First-principles data

Task: estimate the DFT-r2SCAN result for Ra2BaTiO5 (P4mm).
Answer: total magnetic moment per atom 0.00 μB/atom

Task: estimate the a relaxation time of 10 fs in r2SCAN result for K$_{2}$CuRhCl$_{6}$ (R$\bar{3}$) (temperature: 600, doping: 20).
Answer: n-type PF_max (600 K, τ = 10 fs) 30.5 μW/(cm K²) and p-type power factor maximised over carrier concentration at 600 K for a 10 fs scattering time 54.9 μW/(cm K²)

Task: estimate the effective-mass theory with HSE06 parameters and dopant level, in ionisation statistics result for GaP with 3×10¹⁵ cm⁻³ Mg at +0.6% strain.
Answer: freezeout temperature 92.0 K

Q: What does RPBE give for a (130) slab of ThPd$_{2}$ (Cmcm)?
A: The H adsorption energy (RPBE) is -0.20 eV, the ΔE_CO* (RPBE) is -0.84 eV and the E$_{ads}$(H) − E$_{ads}$(CO) (RPBE) is 0.64 eV.

Q: What does r2SCAN+rVV10 give for a (211) slab of CsAcTe$_{2}$ (Fm$\bar{3}$m)?
A: The valence band maximum below the vacuum level is 4.49 eV.

Q: What does DFT-r2SCAN give for Ti$_{7}$N$_{8}$ (Cmmm)?
A: The enthalpy of formation is -1.82 eV atom⁻¹.

Task: estimate the PBEsol result for Si: silicon with 2 Sb added and 1 Si removed, in charge state +1, structure 360ca5.
Answer: E$_{rel}$ (start = 0) 0.05 eV

Q: What does DFT-r2SCAN give for Ca$_{2}$Gd$_{3}$Pt$_{2}$Sb (I$\bar{4}$2m)?
A: The largest site-resolved magnetic moment is 7.25 μ_B, the net magnetization is 1.26 T, the absolute value of the spin polarization at E$_{F}$ is 12 % and the lowest energy among non-FM spin configurations, referenced to FM is 6 meV per magnetic atom.

Experiment gives MgO (rocksalt, Fm-3m) a bulk modulus of 161.6 GPa (single crystal, ultrasonic resonance).
Task: estimate the DFT-r2SCAN result for MgO (P63/mmc).
Answer: compression modulus 165 GPa

Q: What does DD-r2SCANH give for ScOF (Pca2$_{1}$)?
A: The offset of the lowest direct gap above the band gap computed with DD-r²SCANH is 0.08 eV.

Q: What does DFT-r2SCAN give for Ni$_{2}$RhPt$_{2}$ (P4/m)?
A: The crystal density is 15.19 g/cm3, the energy above the convex hull of competing phases is 33 meV/atom, the cohesive energy per atom is 5.29 eV atom⁻¹ and the DOS at E$_{F}$ is 0.99 per eV per atom.

Task: estimate the DFT-PBEsol result for the Pt/Co$_{2}$/Pt$_{2}$/Ag$_{2}$ heterostructure.
Answer: stored elastic energy (magnetic layer + capping layer) 1.74 J/m^2

Task: estimate the embedded-cluster CASCI(3,5) on r2SCAN orbitals result for K2SiF6:Mn⁴⁺ at 2 GPa.
Answer: ²E_g energy level 1.804 eV, Stokes shift of the quartet T$_{2}$ excited state 0.375 eV and emission energy 1.804 eV

Q: What does DFT-r2SCAN give for Y$_{4}$Sn$_{3}$ (I$\bar{4}$3d)?
A: The total magnetic moment per atom is 0.00 μB/atom.

Q: What does r2SCAN+rVV10 give for layered perovskite NaYTiO$_{4}$ (P$\bar{4}$2$_{1}$m)?
A: The volume is 12.4 Å³ per atom.

Q: What does r2SCAN solubilities by mass action, with pair-diffusion equations give for 100 nm of Ge with 8×10¹⁹ cm⁻³ As on 1×10¹⁷ cm⁻³ Ga, after 0.028 s at 800 °C?
A: The active doping level at the surface is 3.18 10¹⁹ cm⁻³.